Within DFT (PBEsol), Nb4AsP3 (space group C2) is found to have a d_min(P–first shell) of 2.508 angstrom and a longest center-to-vertex distance in the P coordination polyhedron of 2.552 angstrom.
tetragonal TiZrLi4Si2O10 (space group #99) (+2.4% biaxial strain in the (001) plane) was studied in hybrid DFT (HSE06), where its theoretical lowest direct band-gap energy E_dir equals 5.112 eV.
Within DFT (PBEsol), ZrTaC2 (space group R-3m) is found to have a density of states within about 0.4 eV of the Fermi energy of 0.279 states/eV per atom.
monoclinic Ge4SeTe3 (space group #12) was studied in DFT (r2SCAN), where its E_form equals -0.02 eV/atom.
MnP-type FeAs (space group #62) was studied in DFT (r2SCAN), where its largest local spin magnetic moment μ_spin equals 1.676 Bohr magnetons. Experiment gives FeAs (Pnma) an ordered moment of 0.5 μB (MnP type, for Fe, double helix magnetic order).
Within DFT (PBE), rhombohedral AlCr2VO6 (space group #146) (-1% biaxial strain in the (0001) plane) (remark: not the ground state) is found to have a unit-cell parameter a of 4.934 angstrom, a unit-cell parameter c of 13.68 angstrom, a ρ of 4.798 g/cm3, a nearest-neighbor distance averaged over all atoms of 1.931 angstrom, a d_min(Cr–first shell) of 1.961 angstrom and a longest center-to-vertex distance in the Cr coordination polyhedron of 2.041 angstrom.
bct Sn (space group I4/mmm) was studied in SevenNet-0 (machine-learned potential) (remark: doubtful: it relaxed to a cell whose proportions differ from the given one's by over 8%), where its atomic volume equals 28.0 Å³/atom. Measurements on Sn (I4/mmm) find a volume of 29.51 Å³/atom (diffraction).
Within PET-OMat-S (machine-learned potential), orthorhombic AlGaN2 (space group #31) is found to have an E_form of -0.99 eV/atom.
Within DFT (PBE), tetragonal SnZrSr2O6 (space group #123) (at 6 GPa) is found to have a unit-cell parameter a of 4.103 angstrom, a unit-cell parameter c of 8.143 angstrom, a ρ of 5.827 g/cm3, a nearest-neighbor distance averaged over all atoms of 2.204 angstrom, a d_min(Sn–first shell) of 2.015 angstrom and a longest center-to-vertex distance in the Sn coordination polyhedron of 2.052 angstrom.
Within DFT (PBEsol), hexagonal Zn2ScTe3F (space group #187) (remark: doubtful) is found to have a density of states within about 0.2 eV of the Fermi energy of 0.140 states/eV per atom.
Ga2Al2BP5 (space group R3m) (-4.5% uniaxial strain along [11-20], other dimensions held) was studied in DFT (r2SCAN), where its theoretical energy gap equals 0.88 eV.
Within DFT (PBE), orthorhombic TiHf2ZrS8 (space group #21) (+3% uniaxial strain along [001], other dimensions held) is found to have a nearest-neighbor distance averaged over all atoms of 2.493 angstrom, a d_min(Hf–first shell) of 2.519 angstrom and a longest center-to-vertex distance in the Hf coordination polyhedron of 2.564 angstrom.
rhombohedral ZnMgO2 (space group #166) was studied in DFT (PBE), where its bulk modulus B_0 equals 157 GPa.
monoclinic Hg2P3Cl (space group #15) (-0.8% uniaxial strain along [100]) was studied in PET-OMAD-S (machine-learned potential), where its atomic volume equals 21.5 Å³/atom.
Within DFT (PBEsol), cubic CoCrBe2 (space group #225) is found to have a ρ of 5.781 g/cm3, a nearest-neighbor distance averaged over all atoms of 2.291 angstrom, a unit-cell parameter a of 5.292 angstrom and a mean Cr-site bond distance (CN = 8) of 2.291 angstrom.
SiO2 (space group C2) (+1% biaxial strain in the (001) plane) was studied in DFT (PBE), where its atomic volume equals 17.7 Å³/atom. Experiment gives unstrained SiO2 (P3121) a volume of 12.56 Å³/atom (diffraction).
A sheet of AlCuI4 (-0.5% biaxial strain in its plane) was studied in GLLB-SC, where its electron effective mass equals 0.54 mₑ.
Within DFT (PBEsol), monoclinic Si3Ge3N8 (space group #6) (-0.75% biaxial strain in the (001) plane) (remark: doubtful) is found to have a directionally averaged hole effective mass (harmonic mean) of 1.463 mₑ.
Within hybrid DFT (HSE06), rhombohedral PbZn2GeO6 (space group #146) (remark: doubtful: the step to a band edge, which was taken from another method's bands, may not hold here) is found to have a theoretical energy gap of 1.83 eV.
Within PET-MAD-S 1.6 (machine-learned potential), orthorhombic PbGe7 (space group #25) is found to have an atomic volume of 25.2 Å³/atom.
rhombohedral Ti4S7Se (space group #160) was studied in DFT (PBE), where its ρ equals 3.397 g/cm3, its nearest-neighbor distance averaged over all atoms equals 2.406 angstrom, its unit-cell parameter a equals 7.021 angstrom, its unit-cell parameter c equals 17.00 angstrom and its mean Ti-site bond distance (CN = 6) equals 2.453 angstrom.
Within HSE06@PBE, tetragonal LiOH (space group #129) is found to have a theoretical energy gap of 6.12 eV.
Ru3Ir2Co (space group P-3m1) (+1.5% uniaxial strain along [0001]) was studied in DFT (PBEsol), where its atomic volume equals 13.3 Å³/atom.
Within PET-OMat-S (machine-learned potential), WC-type NbN (-2.4% biaxial strain in the (10-10) plane) is found to have a lowest zone-center optical phonon frequency (negative if imaginary) of 546.3 cm⁻¹.